Computed values

R-niobia by rev-vdW-DF2 → mean atomic volume 14.2 Å^3/atom [experimental value: volume = 14.64 Å³/atom (diffraction)]
Mg3Zr2 (R-3m), +2% biaxial strain in the (0001) plane by r²SCAN → mean atomic volume 24.1 Å^3/atom
MoPd (#51) by r²SCAN → mean atomic volume 15.0 Å^3/atom
Cu$_{2}$InMg$_{3}$ (#123) by r2SCAN+SOC → mean atomic volume 17.7 Å^3/atom
MgHg6Se5Te2 (R3m), -1.6% biaxial strain in the (0001) plane by HSE06 → mean atomic volume 30.2 Å^3/atom
Cd3Al3Sb3S2O (Cm) by HISS → mean atomic volume 25.2 Å^3/atom
Mg$_{3}$O$_{4}$Zn (#47) by PET-MAD-S 1.6 (machine-learned potential) → mean atomic volume 9.4 Å^3/atom
Bi$_{4}$Cd$_{2}$GeSi (#82), at 3 GPa by LDA → mean atomic volume 30.6 Å^3/atom
chalcopyrite magnesium silicon nitride, +3% biaxial strain in the (001) plane by LDA → mean atomic volume 10.5 Å^3/atom
InNi$_{2}$Si$_{2}$ (#139) by TM → mean atomic volume 14.3 Å^3/atom
Cu2MgTiS2Se2 (Fmm2) by PET-OMat-S+D3(BJ) (machine-learned potential) → mean atomic volume 20.6 Å^3/atom
O$_{6}$TeW (#148) by PET-MAD-S 1.6 (machine-learned potential) → mean atomic volume 12.1 Å^3/atom